In experiments on BaTeO4 (P21/c), the volume is 16.71 Å³/atom (295 K, diffraction). Within DFT-HSE06, BaTeO4 (P21/c) is found to have a cell volume per atom of 17.1 Å^3/atom.